## KBe2BO3F2 (R32), started as C2
r2SCAN results
volume per atom: 12 Å^3/atom
expt.: volume = 11.78 Å³/atom (diffraction)

## Au4Cd3Nb2 (P-3m1)
LAK results
remark: doubtful: it includes the strain energy of another functional's geometry
heat of formation: 0.1 eV/atom